Simulation summary

NiAs-type vanadium monophosphide by PET-OMat-S (machine-learned potential) → volume 13.3 Å³/atom [measured: volume = 13.62 Å³/atom (diffraction)]